First-principles data

YCrB4 (Cmmm)
functional: DFT-r2SCAN
theoretical density: 5.239 g/cm^3
mean NN distance: 1.969 angstrom
cell parameter a: 7.245 angstrom
unit cell dimension b: 9.346 angstrom
lattice parameter c: 3.448 angstrom
mean distance d_avg of the 14 nearest atoms from the Y site: 2.689 angstrom
lab value: YCrB4 (YCrB4 type, Pbam): density 5.14 g/cm³

LiYbTe2 (Imma)
functional: DFT-PBEsol
incompressibility: 45 GPa

elemental phosphorus (Immm), under 4 GPa pressure
functional: HSEsol
calculated band gap: 0.00 eV
lab value: P (orthorhombic layered black phosphorus, Cmce) at ambient pressure: band gap 0.3 eV (electrical measurements)

NbIrSi (P-62m)
functional: OFR2
average volume per atom: 14.7 Å³/atom
lab value: NbIrSi (Pnma): volume 14.76 Å³/atom (diffraction)

PdAu2In (P3m1), -0.75% uniaxial deformation along [11-20]
functional: WC
N(E) within ~0.2 eV of E_F: 0.359 states/eV per atom
mean Fermi velocity ⟨v_F⟩: 7.502 10⁵ m/s
energy relative to the unstrained structure: -0.018 meV atom⁻¹
uniaxial normal stress (compression negative): 0.002 GPa

Sc3In2Ga2N7 (R3m)
functional: DFT-HSE06
calculated smallest direct gap: 3.197 eV

Ti8Mn3Ag (P4/mmm)
functional: DFT-r2SCAN
theoretical density: 5.990 g/cm^3
mean NN distance: 2.615 angstrom
cell parameter a: 3.002 angstrom
lattice parameter c: 20.16 angstrom
mean distance d_avg of the 8 nearest atoms from the Mn site: 2.549 angstrom

C10H14O4Pt (P-1)
functional: GLLB-SC
remark: doubtful
electron effective mass m*: 3.57 m0

FePdSb (P4/nmm)
functional: DFT-r2SCAN
ΔE_f: -0.16 eV atom⁻¹

HfTiSnS6 (P3m1)
functional: rev-vdW-DF2
average volume per atom: 21.3 Å³/atom

C10H8Cl2AuI2N2 (P-1)
functional: EV93
remark: doubtful: a missing or small moment may come from starting with too little spin, or none
calculated band gap: 0.00 eV

SrCu2S4 (I41/a)
functional: MACE-MPA-0 (machine-learned potential)
lowest Γ-point phonon frequency excluding acoustic modes (imaginary reported as negative): 44.35 1/cm

Cd2Hf3O8 (C2/m)
functional: SCAN+rVV10
remark: doubtful: it includes the strain energy of another functional's geometry
ΔE_f: -3.03 eV atom⁻¹

Sr2CdH6 (I4/mmm)
functional: DFT-PBEsol
orientationally averaged effective hole mass (harmonic average): 0.248 m0

RuPdAs (F-43m), at the lattice parameters of RuPdP
functional: DFT (LDA)
N(E) within ~0.2 eV of E_F: 0.378 states/eV per atom
mean Fermi velocity ⟨v_F⟩: 7.396 10⁵ m/s

ZrNb2MoC4 (R-3m)
functional: DFT-PBEsol
N(E) within ~0.2 eV of E_F: 0.358 states/eV per atom

cubic palladium diselenide, under 6 GPa pressure
functional: DFT-r2SCAN
cell parameter a: 6.121 angstrom
theoretical density: 7.657 g/cm^3
mean NN distance: 2.443 angstrom
shortest center-to-vertex distance in the Se coordination polyhedron: 2.383 angstrom
maximum first-shell Se–neighbour separation r_max: 2.564 angstrom
(V − V_0)/V_0: -5.491 %
lab value: PdSe2 (distorted pyrite-type orthorhombic, Pbca) at ambient pressure: density 6.77 g/cm³

Nb6NiCu (Pm-3)
functional: SevenNet-l3i5 (machine-learned potential)
remark: without LO-TO splitting
top zone-centre optical mode: 237 1/cm

Pb2Ti2O5 (P4/mmm)
functional: HSE12s
average volume per atom: 13.8 Å³/atom

NbPt (Pm-3m)
functional: DFT-PBEsol
N(E) within ~0.2 eV of E_F: 1.475 states/eV per atom
mean Fermi velocity ⟨v_F⟩: 4.579 10⁵ m/s
relative energy E_rel (reference: Pmma structure): 387.8 meV atom⁻¹

SnReTe4 (C2/m)
functional: rVV10
magnetization M: 0.14 Bohr magnetons per atom

TaRhPtZn (I-4m2)
functional: PBEsol+DMFT
largest persistent d-electron local moment in the paramagnet: 0.040 Bohr magnetons
maximum instantaneous local moment of a d shell: 1.191 Bohr magnetons
quasi-particle mass in units of the bare band mass: 1.027

HfIr8 (I4/mmm)
functional: MACE-MPA-0 (machine-learned potential)
remark: without LO-TO splitting
top zone-centre optical mode: 165 1/cm

FePd8Cu2 (C2/m)
functional: MACE-MPA-0 (machine-learned potential)
G_Hill: 54.44 GPa
VRH Young's modulus: 146.2 GPa
isotropic Poisson ratio (VRH): 0.343
longitudinal sound speed in the polycrystalline material: 4.621 km/s
speed of sound (shear waves, polycrystal): 2.259 km/s
elastic-constant Debye temperature T_D: 308.8 K